First-principles data

Compound	Symmetry	System	Method	Remark	Result	measured
Pd2GeSi	#26	-	r2SCAN meta-GGA	-	electronic density of states near the Fermi level (within about 0.2 eV) 0.279 states/eV per atom	-
ZrCs2F4Cl2	#123	-	r2SCAN meta-GGA	-	volume per atom 25.5 Å³ per atom	-
η-Fe5Si3	-	-	PET-OMat-S (machine-learned potential)	-	volume per atom 11.3 Å³ per atom	volume 11.58 Å³/atom (diffraction)
PbNa2GeS4	#12	-	PET-OMat-S (machine-learned potential)	-	volume per atom 22.5 Å³ per atom	-
GaN	#194	-	DFT (PBE)	-	formation energy per atom 0.13 eV per atom	GaN (P63mc): formation enthalpy -130 kJ/mol (a quantity whose measured values have been debated)
α-Si3N4	-	-0.8% biaxial strain in the (10-10) plane	HSE06@PBE	-	calculated energy gap 6.02 eV	unstrained Si3N4 (P31c): optical gap 5.6 eV (powder, diffuse reflectance edge)
paratellurite (TeO2)	-	-1.2% uniaxial strain along [110]	DFT (PBEsol)	-	strain energy 1.000 meV per atom; axial stress under uniaxial loading (tensile positive) -1.499 GPa	-
Bi2ZnCa2	#72	-	PET-MAD-S 1.6 (machine-learned potential)	-	lowest optical phonon frequency at Γ (imaginary shown as negative) 50.77 cm-1	-
GaBP2	#160	on the lattice of AlBP2	DFT (PBEsol)	-	Hill-averaged shear modulus GH 79.30 GPa; Hill-averaged Young's modulus 189.8 GPa; C11 207.2 GPa; C12 47.81 GPa; C13 41.87 GPa	-
PtSnS4	-	sheet, +3% uniaxial strain along a shortest lattice vector	DFT (PBEsol)	-	E_vac − E_CBM 4.92 eV	-
MnSrSi2	#139	at 8 GPa	DFT (PBE)	-	volume per atom 19.0 Å³ per atom	-
GeSiO4	P-421m	-1.2% biaxial strain in the (100) plane	DFT (PBEsol)	-	volume per atom 8.6 Å³ per atom	-
IrRhNiAl3	P3m1	-	DFT (PBEsol)	-	volumetric mass density 9.335 g/cm³; avg. NN distance rNN 2.528 Å; lattice constant a 4.177 Å; lattice constant c 5.118 Å; average distance from the Rh site to its 8 nearest neighbors 2.559 Å	-
InGaP2	P3m1	+2% uniaxial strain along [0001]	DFT (PBE)	-	calculated direct band gap 0.633 eV	unstrained Ga0.5In0.5P (alloy, F-43m): band gap 1.9 eV (298 K, direct, random alloy (disordered Ga/In))
TiHfI8	#5	-	DFT-LDA	doubtful: it includes the strain energy of another functional's geometry	formation energy per atom -1.22 eV per atom	-
Ca4BiNbS8	C2/m	-	DFT (PBE)	-	volumetric mass density 3.336 g/cm³; avg. NN distance rNN 2.574 Å; lattice constant a 15.16 Å; b lattice parameter 5.185 Å; lattice constant c 9.710 Å; angle between the a and c axes of the conventional cell 110.3 °	-
Ga3Al2Sb3Bi2	#160	+2% biaxial strain in the (0001) plane	DFT (PBEsol)	-	lattice constant a 4.481 Å; lattice constant c 53.23 Å; volumetric mass density 5.633 g/cm³; avg. NN distance rNN 2.691 Å; minimum distance from Ga to its nearest neighbors 2.655 Å; d_max from Ga to its first coordination shell 2.739 Å	-
Ge5SnN8	R-3m	-	SevenNet-l3i5+D3(BJ) (machine-learned potential)	-	C44 115.8 GPa	-
In3AlP3Bi	#38	-	DFT-LDA	-	electronic density of states near the Fermi level (within about 0.2 eV) 0.240 states/eV per atom	-
A15 V3Sb	Pm-3n	-	r2SCAN meta-GGA	-	volumetric mass density 7.706 g/cm³; avg. NN distance rNN 2.527 Å; lattice constant a 4.910 Å; average distance from the Sb site to its 12 nearest neighbors 2.745 Å	a = 4.941 Å (A15)
Ga2AlSb3	P3m1	-	DFT (PBE)	doubtful: the gap is so narrow that the bands may be crossed or inverted	calculated energy gap 0.06 eV	-
Cd2OS	#156	+3.6% biaxial strain in the (0001) plane	HSE06 hybrid DFT	-	calculated energy gap 0.87 eV	-
KSbSe2	#13	-	PET-MAD-S 1.6 (machine-learned potential)	-	volume per atom 33.2 Å³ per atom	KSbSe2 (P-1): volume 30.48 Å³/atom (diffraction)
Li4Fe4As3Bi	#99	spins ferromagnetic	AM05	-	net magnetization 0.12 μB per atom	-
ThO2	I41/amd	-	DFT (PBEsol)	-	total energy relative to the CaF₂-type structure 267.2 meV per atom	-
HfAuTeSe	R3m	at 8 GPa	revPBE	-	electronic density of states near the Fermi level (within about 0.2 eV) 0.583 states/eV per atom; average band velocity magnitude at EF 5.059 10⁵ m/s	-
B3P2N	Cmc21	-	DFT (PBE)	-	calculated direct band gap 1.904 eV	-
Be3HgS2Se2	#25	-	r²SCAN+D3(BJ)	-	me* 0.30 mₑ	-
C36 Co2Ti	#194	-	EAM (force field)	-	volume per atom 13.1 Å³ per atom	Co2Ti (Fd-3m): volume 12.55 Å³/atom (diffraction)
LiNO3	#160	-	PBE0@PBE	-	calculated direct band gap 5.400 eV	-
tetrataenite (FeNi)	-	-	LAK	-	net magnetization 1.79 μB per atom	Fe0.5Ni0.5 (alloy, Fm-3m): saturation moment per atom 1.56 μB (single crystal, 300 K, disordered, volume magnetization)
MoWO4	#8	at 3 GPa	PET-OMAD-S+D3(BJ) (machine-learned potential)	-	volume per atom 10.7 Å³ per atom	-